formula & symmetry & system & method & result & measured \\
\hline
BaYCuSe3 (barium yttrium copper selenide) & No. 63 & -3% biaxial strain in the (001) plane & PBEsol & average volume per atom 24 Å3/atom & - \\
scheelite-type ScVO4 & I41/a & - & HSE03 & theoretical direct gap Eg,dir 3.646 eV & ScVO4 (I41/amd): optical gap = 3.49 eV (77 K, lowest band of the luminescence excitation spectrum) \\